DFT results

Within DFT (PBEsol), Cu_{Pd} (next to 4 Ag and 8 Pd) in AgAuPd6 [No. 123] (1 in 24) is found to have a density of states within about 0.4 eV of the Fermi energy of 1.137 states/eV per atom. Within r2SCAN meta-GGA, Ba4B2N4O [Cmce] is found to have a unit-cell edge length a of 15.81 Å, a b-axis length of 7.296 Å and a unit cell dimension c of 7.323 Å. In experiments on Ba4B2N4O (Cmce), a = 15.753, b = 7.291, c = 7.319 Å (diffraction, on the paper's own axes). Within r2SCAN meta-GGA, TaCu2 [P6/mmm] is found to have a density of states within about 0.2 eV of the Fermi energy of 0.313 states/eV per atom and a mean Fermi velocity ⟨vF⟩ of 5.572 10⁵ m/s. ditin trioxide (Sn2O3) [No. 148] was studied in r2SCAN+rVV10, where its median energy of optical excitations equals 6.355 eV. NbSiSe [No. 129] was studied in rVV10, where its calculated band-gap energy equals 0.00 eV. RhBa4O6 [No. 139] was studied in DFT (PBEsol), where its density of states within about 0.4 eV of the Fermi energy equals 0.359 states/eV per atom. Within DFT-LDA, Rh_{Si} (next to 4 Hf and 4 Si) in hafnium disilicide (HfSi2) [No. 15] (1 in 20) is found to have a density of states within about 0.4 eV of the Fermi energy of 0.292 states/eV per atom. YCu4P2 [P42/mnm] was studied in r2SCAN meta-GGA, where its mean atomic volume equals 14.0 Å³/atom. Within r2SCAN meta-GGA, neutral V_{La} in LaKGeSe4 [No. 4] (28-atom cell) is found to have an average nearest-neighbor outward relaxation at the defect site of 0.010 Å and a largest displacement of a host atom of 1.405 Å. Zn_{Al} (site 2 of 3) in ordered Ga0.25Al0.75As [No. 156] (1 in 12) was studied in PET-OMAD-S (machine-learned potential), where its ΔE_sub equals 0.87 eV. a ZnPt2Fe(110) slab [No. 123] (3.9 Å film) was studied in SevenNet-0 (machine-learned potential), where its γ_surf equals 1.12 J/m². Within DFT-LDA, Br_{N} in zinc-blende gallium mononitride (1 in 16) (remark: doubtful: it includes the strain energy of another functional's geometry) is found to have a ΔE_sub of 5.29 eV.